DFT results

According to r2SCAN+rVV10, AgCsF5 [No. 129] has a volumetric mass density of 4.38 g/cm^3, a formation energy with respect to competing phases of 34 meV/atom and a cohesive energy of 2.89 eV atom⁻¹.
According to DFT-r2SCAN, L12 MnPt3 [Pm-3m] has a largest atomic magnetic moment of 4.06 μB, a magnetization of 0.89 T, an abs(P(EF)) of 22 % and a min(E_non-FM) − EFM of 29 meV per magnetic atom. In experiments on MnPt3 (Pm-3m), the ordered moment is 3.6 μB (for Mn) and the saturation magnetisation is 0.5 T (AuCu3 type, 293 K).
At the r2SCAN+rVV10 level, CdCl3In [No. 62] shows a volumetric mass density of 4.31 g/cm^3, a formation energy with respect to competing phases of -9 meV/atom and a cohesive energy of 2.85 eV atom⁻¹.
At the HSE06+D3 level, CrF2 [No. 14] shows a theoretical Eg of 3.88 eV.
According to DFT-r2SCAN, V3Sn [Cmcm] (no spin) has a heat of formation of -0.07 eV atom⁻¹. Experiment gives V3Sn (cubic, Pm-3n) a formation enthalpy of -66.9 kJ/mol (298 K).
At the DFT-r2SCAN level, BaFRhTe [No. 129] shows a net magnetization of 0.00 Bohr magnetons per atom.
According to r2SCAN+rVV10, ClCrI5Rb3 [No. 6] has a theoretical lowest direct bandgap of 0.94 eV.
At the DFT-r2SCAN level, LiO4ScZr [No. 26] shows a net magnetization of 0.00 Bohr magnetons per atom.
At the DFT-r2SCAN level, CuF9Li7 [No. 42] shows a net magnetization of 0.00 Bohr magnetons per atom.
According to r2SCAN+rVV10, Mo2O5 [P-1] has a heat of formation of -2.01 eV atom⁻¹.
According to DFT-r2SCAN, Au4IrZn5 [No. 99] has a volume of 15.2 Å3/atom.
According to DFT-PBE, Cs2FeO2F [C2221] has a heat of formation of -1.73 eV atom⁻¹.
At the r2SCAN+rVV10 level, Ba2CuO2Cl2 [I4/mmm] shows a net magnetization of 0.00 Bohr magnetons per atom.
At the DFT-HSE06 level, CdO2Sr [No. 59] shows a net magnetization of 0.00 Bohr magnetons per atom.
According to DFT-HSE06, AgCuS [No. 63] has a theoretical Eg of 1.11 eV. Experimentally, AgCuS (room-temperature orthorhombic (beta), Cmc21) has a band gap of 0.9 eV (optical diffuse reflectance).
At the DFT-r2SCAN level, Cu2HfIn [No. 225] shows a net magnetization of 0.00 Bohr magnetons per atom.
According to PBE+U, ilmenite CoMnO3 has a heat of formation of -1.57 eV atom⁻¹.
At the DFT-r2SCAN level, Ba4P2O [Cmce] shows a volumetric mass density of 4.66 g/cm^3, a formation energy with respect to competing phases of -15 meV/atom and a cohesive energy of 4.23 eV atom⁻¹.
At the r2SCAN+rVV10 level, Nb2OTe2 [I4/mmm] shows a heat of formation of -1.15 eV atom⁻¹.
According to DFT-r2SCAN, F3Pd [No. 163] has a heat of formation of -1.48 eV atom⁻¹. Experimentally, F3Pd (R-3) has a formation enthalpy of -1.25 eV/atom.
At the DFT-r2SCAN level, CuSbF7 [Imma] shows a net magnetization of 0.00 Bohr magnetons per atom.
According to DFT-HSE06, P4Ru [No. 20] has a theoretical Eg of 1.52 eV. Experimentally, P4Ru (r, CdP4 type, P21/c) has a band gap of 0.38 eV (powder, 300 to 500 K, thermal gap, twice the resistivity activation energy, resistivity vs temperature).
At the G0W0 from HSE06 level, KLiTe2Zn [No. 119] (start: HSE06) shows a smallest direct quasiparticle gap from G0W0 on top of HSE06 of 3.16 eV and a minimum direct gap minus fundamental gap (G0W0 on HSE06) of 0.10 eV.
According to DD-r2SCANH with spin-orbit coupling, LaO6SrTaZn [No. 216] has a difference between the lowest direct and fundamental band gaps (E_dir − Eg) in DD-r2SCANH of 0.34 eV.
At the DFT-HSE06 level, tetragonal Ru2Si3 shows a theoretical lowest direct bandgap of 0.87 eV. Experimentally, it has a band gap of 0.44 eV (tetragonal (high-temperature), high-temperature phase, from resistivity, resistivity vs temperature).
According to DFT-r2SCAN, Ir2Cu [P-6m2] has a bulk modulus K of 289 GPa.
According to DFT-r2SCAN, LiMnO2 [C2] has a volume of 8.9 Å3/atom. In the lab, LiMnO2 (Pmmn) shows a volume of 9.23 Å³/atom (diffraction).
At the DFT-PBE level, BaLi2Se4Sn [No. 121] shows a net magnetization of 0.00 Bohr magnetons per atom.
According to DFT-HSE06, Cr2Se6V3 [No. 146] has a theoretical lowest direct bandgap of 1.07 eV.
According to DFT-r2SCAN, MgMo3S4 [No. 2] has a volume of 17.7 Å3/atom.
At the DFT-r2SCAN level, Ba2FeO6Ti [No. 139] shows a heat of formation of -2.78 eV atom⁻¹.
At the r2SCAN+rVV10 level, Ag3Bi3Se8Sn2 [No. 12] shows a volume of 25.0 Å3/atom.